At the r2SCAN level, rhombohedral intermetallic MnCo4In3 (R-3m) (under biaxial strain of +1.5% in the (0001) plane, other dimensions fixed) shows an average DOS within approximately ±0.2 eV of the Fermi level of 0.917 states/eV per atom, a spin polarization near the Fermi level of -54.21 % and a maximum site-projected spin moment of 3.710 μ_B.

According to LDA, hexagonal hafnium silicide (Hf2Si) (P-62m) has an average DOS within approximately ±0.2 eV of the Fermi level of 0.486 states/eV per atom and a relative energy vs. the I4/mcm polymorph of 76.35 meV per atom.

According to r2SCAN, trigonal Al4B2P5Sb (P3m1) has an atomic volume of 18.7 Å³/atom.

According to vdW-DF-cx, triclinic C5H7N11O6 (P-1) (at 1 GPa) has a theoretical band-gap energy of 1.74 eV.

According to PBEsol, rhombohedral nickel cadmium fluoride (NiCdF6) (R-3) (uniaxial strain ε = -1% along [0001]) (remark: doubtful) has an electron effective mass of 3.44 m_0.

According to r2SCAN, trigonal Hg5MgS2Te4 (P3m1) (under biaxial strain of +2.4% in the (0001) plane, other dimensions fixed) has a total energy per atom referenced to zero strain of 10.61 meV per atom and a mean in-plane stress σ∥ (positive = tensile) of 2.119 GPa.

According to r²SCAN+D3(BJ), C22H14N2 (P21/c) (at 3 GPa) has an atomic volume of 8.0 Å³/atom. In the lab, C22H14N2 (P21/c) at ambient pressure shows a volume of 9.59 Å³/atom (293 K, diffraction).

According to PBEsol, cubic iron titanium silicide (Fe4Ti3Si) (Im-3m) has an atomic volume of 11.7 Å³/atom.

According to r²SCAN+rVV10, monoclinic lead titanium oxide (PbTi4O9) (C2) has an enthalpy of formation of -3.03 eV per atom.

At the LAK level, trigonal Al3BN2P2 (P3m1) shows an atomic volume of 13.2 Å³/atom.

At the HSE06 level, trigonal SnSiTe3 (P-31m) (-0.75% (0001) biaxial strain) shows an average DOS within approximately ±0.2 eV of the Fermi level of 0.311 states/eV per atom.

At the mBEEF level, hexagonal intermetallic InYGa (P-62m) (remark: doubtful: it includes the strain energy of another functional's geometry) shows an enthalpy of formation of -0.62 eV per atom.